crystal; space group; case; measured; method; remark; mean atomic volume [Å3/atom]
CuInO2; P3m1; -; CuInO2 (R-3m): volume 13.60 Å³/atom (diffraction); PBE+D3(BJ); -; 14.1
InGa2N3; P6_3mc; under uniaxial strain of +2% in the [11-20] direction; -; PET-OMat-S (machine-learned potential); -; 13.3
BaAlGaO3Br2; P-62c; -; -; SevenNet-0 (machine-learned potential); -; 20.5
SnGe; P63mc; -2.4% uniaxial strain along [0001]; -; PW91; -; 29.3
MoAg; R-3m; -; -; EAM (force field); -; 17.4
LaCuPb; P6_3/mmc; -; -; PBEsol; -; 24.8
MgZnTe2; P-4m2; -; -; LDA; -; 29.5
B3 AlAs; -; -; volume 22.67 Å³/atom (diffraction); PBEsol; -; 22.9
Hg4ZnSe5; R3m; -; -; CHGNet 0.3.0 (machine-learned potential); -; 29.3
Ba3ZrTi2O9; P4/mmm; -; -; SevenNet-0 (machine-learned potential); -; 13.9
CuAl7; P-6m2; -; -; PBEsol; -; 15.6
AlGaO3; R32; -; -; revPBE; -; 9.6
Ta2W3Nb; Cmm2; -; -; PBEsol; -; 16.5
Al2Ga2P2AsSb; Cm; -; -; GFN1-xTB (tight binding); -; 23.1
Pt4Pd; C2/m; under biaxial strain of -1% in the (001) plane; -; MACE-MPA-0 (machine-learned potential); -; 15.5
BaSi6N8; Imm2; -; -; PBE; -; 12.2
CaZrPd4As2; R-3m; under 2 GPa; -; SevenNet-0 (machine-learned potential); -; 17.6
GeSi13; R3m; -; -; GFN1-xTB (tight binding); -; 22.1
CdZnGe4O10; Amm2; -2.4% biaxial strain in the (001) plane; -; LDA; doubtful: it relaxed to a cell whose proportions differ from the given one's by over 8%; 10.7
GeSi2N4; Pm; -; -; SevenNet-0 (machine-learned potential); -; 11.3
ZrSiO4; F-43m; -; ZrSiO4 (I41/amd): volume 10.90 Å³/atom (diffraction); PET-MAD-S 1.6 (machine-learned potential); -; 23.2
HfSn2GeO8; Cmm2; -; -; LDA+U; -; 11.5
SbNbO4; Pmn2_1; -; SbNbO4 (Pna21): volume 13.47 Å³/atom (diffraction); PBE; -; 19.4
PdCo; P-3m1; -3% biaxial strain in the (0001) plane; -; MEAM (force field); not the ground state; 12.6